First-principles data

CaMgIn [Pnma] was studied in DFT (r2SCAN), where its magnetic moment equals 0.00 μB/atom.
chalcopyrite CuAlS2 [I-42d] was studied in DFT (r2SCAN), where its density-of-states mass of the holes equals 1.456 mₑ and its holes' distance to the next band at their edge equals 0.17 eV.
monoclinic InSb2S4Cl [C2/m, No. 12] was studied in r2SCAN+rVV10, where its density-of-states mass of the electrons equals 1.01 mₑ, its electron mass in the lightest direction equals 0.19 mₑ, its electron mass in the heaviest direction equals 2.20 mₑ, its electrons' distance to the next band at their edge equals 0.29 eV, its density-of-states mass of the holes equals 2.04 mₑ and its hole mass in the lightest direction equals 0.94 mₑ.
Within a calculation of effective masses (r2SCAN on HSE06's structure, without spin-orbit coupling), tetragonal Sr2AlSbO6 [P4/mmm, No. 123] is found to have a hole mass in the lightest direction of 0.93 mₑ, a holes' distance to the next band at their edge of 0.63 eV, an electrons' least distance to the next band, among the states near their edge of 3.68 eV and a holes' least distance to the next band, among the states near their edge of 0.56 eV.
Within r2SCAN+D4, BiIBrCl [Pnma] is found to have a density of 5.03 g/cm³ and an energy above competing phases of 39 meV/atom.
CaIn6Sn2 [Fmmm] was studied in DFT (r2SCAN), where its volume equals 26.6 Å³/atom.
Within DFT (r2SCAN), SrCu4P2 [R-3m] is found to have a spin polarisation of the current, negative for the minority spin of 0.0 %, a lowest plasma frequency of any direction of 2.59 eV, a highest plasma frequency of any direction of 3.04 eV, a resistivity times mean free path of 29.9 10⁻¹⁶ Ω m², a resistivity times mean free path, along the best axis of 26.7 10⁻¹⁶ Ω m² and a resistivity times mean free path, along the worst axis of 39.0 10⁻¹⁶ Ω m².
TiSe3 [P21/m] was studied in r2SCAN+rVV10, where its formation energy equals -0.97 eV/atom.
When NaSnP (P63mc) is measured, the band gap is 0.95 eV (powder, diffuse reflectance). hexagonal NaSnP [P6_3mc, No. 186] was studied in hybrid DFT (HSE06), where its calculated band gap equals 1.07 eV.
Within PET-OMat, harmonic (on a structure that the potential relaxed and DFT didn't), TiTaH3 [P4/nmm] (element: H) is found to have a lowest optical phonon at Γ (negative if imaginary) by a learned potential of 110 cm⁻¹, a highest phonon at Γ without the LO shift by a learned potential of 1344 cm⁻¹, a lowest phonon among the waves that double the cell (negative if imaginary) by a learned potential of 29 cm⁻¹, a most imaginary phonon (negative, or 0 if there is none) by a learned potential of 0 cm⁻¹, a top of the phonon spectrum by a learned potential of 1344 cm⁻¹ and a mean phonon frequency by a learned potential of 791 cm⁻¹.
tetragonal LiRhH [P4/mmm, No. 123] was studied in DFT (r2SCAN), where its density equals 6.66 g/cm³, its energy above competing phases equals 137 meV/atom, its cohesive energy equals 3.33 eV/atom and its states at Fermi level equals 0.44 per eV per atom.
Within DFT-PBEsol, cubic calcium monophosphide [Fm-3m, No. 225] is found to have a magnetic moment of 0.00 μB/atom.
Within phonons alone in r2SCAN, at 300 K, tetragonal RbAlSi [P4/nmm, No. 129] is found to have a mean free path of electrons at 300 K in r2SCAN of 8.2 nm.
tetragonal Cs2OsO2F4 [I4/mmm, No. 139] was studied in r2SCAN+rVV10, where its largest Brillouin figure n⁷p²/ρv equals 193.5 10⁻⁹ m² s/kg, its change of the mean refractive index with pressure equals 25.80 10⁻³ per GPa, its largest stress-optic coefficient equals 6.11 per TPa and its largest acousto-optic figure of merit for longitudinal sound equals 20.7 10⁻¹⁵ s³/kg.
triclinic Cs4TeS5 [P1, No. 1] was studied in G0W0 from r2SCAN, before the exciton, where its calculated band gap by G0W0, before the exciton equals 3.02 eV.
Within DFT-PBE, cubic RuSn2 [Fm-3m, No. 225] is found to have a magnetic moment of 0.00 μB/atom.
cubic ZrCu2Zn [Fm-3m, No. 225] was studied in DFT-PBEsol, where its formation energy equals -0.25 eV/atom.
Within DFT (r2SCAN), Ti4MoB2 [P2/m] is found to have a density of 5.60 g/cm³, a cohesive energy of 5.75 eV/atom and a states at Fermi level of 0.833 per eV per atom.
triclinic Na2PdP2O7 [P-1, No. 2] was studied in r2SCAN+rVV10, where its magnetic moment equals 0.00 μB/atom.
Within phonons alone in PBEsol, at 300 K, hexagonal ThZnSi [P6_3/mmc, No. 194] is found to have a mean free path of electrons at 300 K of 22.0 nm.
hexagonal Ca2Pd4Zn3Al3 [P6/mmm, No. 191] was studied in r2SCAN+rVV10, where its field gradient Vzz at Ca equals 3.66 10²¹ V/m², its asymmetry η of the gradient at Ca equals 0.00, its frequency of ⁴³Ca's highest NQR line equals 0.77 MHz and its quadrupole coupling of ⁴³Ca equals 3.61 MHz.
Within r2SCAN+rVV10, tetragonal La4SiTe3 [I4/mmm, No. 139] is found to have a magnetic moment of 0.00 μB/atom.
TeSeO4 [P21] was studied in r2SCAN, of the electrons alone, at long wavelengths, where its birefringence equals 0.209 and its refractive index equals 2.198.
CsMgP [P4/nmm] was studied in DD-r2SCANH with spin-orbit coupling, where its calculated band gap equals 2.38 eV.
Within DFT (r2SCAN), monoclinic Sc4O4(OH)3F [Pm, No. 6] is found to have a magnetic moment of 0.00 μB/atom.
KCu6Se5 [P-4m2] was studied in DFT (r2SCAN), where its resistivity at 300 K of a square wire 8 nm wide in r2SCAN equals 61.7 μΩ cm.
Within DFT (r2SCAN), TiFe [Pm-3m] is found to have a phonon-limited resistivity at 300 K along the best direction in r2SCAN of 6.61 μΩ cm, a ratio of the highest to the lowest resistivity by direction in r2SCAN of 1, a phonon-limited resistivity at 77 K by Ziman's formula of 0.54 μΩ cm, a rise of the phonon-limited resistivity with temperature at 300 K in r2SCAN of 0.41 % per K, a Drude lifetime of the electrons at 300 K in r2SCAN of 53.7 fs and a plasma energy in r2SCAN of 3.71 eV.
monoclinic NaGeBrF2 [P2_1/m, No. 11] was studied in r2SCAN+rVV10, where its volume equals 20.2 Å³/atom.
β-Li2TiO3 [C2/c] was studied in hybrid DFT (HSE06), where its calculated least direct gap equals 4.96 eV.
In the lab, BaFe2Al9 (P6/mmm) shows a density of 3.64 g/cm³ (single crystal, measured density). Within DFT (r2SCAN), hexagonal BaFe2Al9 [P6/mmm, No. 191] is found to have a density of 3.76 g/cm³, an energy above competing phases of -14 meV/atom, a cohesive energy of 3.91 eV/atom and a states at Fermi level of 0.46 per eV per atom.
orthorhombic aluminum oxychloride [Pmmn, No. 59] was studied in r2SCAN, of the electrons alone, where its birefringence equals 0.123 and its refractive index equals 1.706.
Within r2SCAN, of the electrons alone, at long wavelengths, monoclinic CdZn2PBr3 [Pm, No. 6] is found to have a birefringence of 0.054 and a refractive index of 2.148.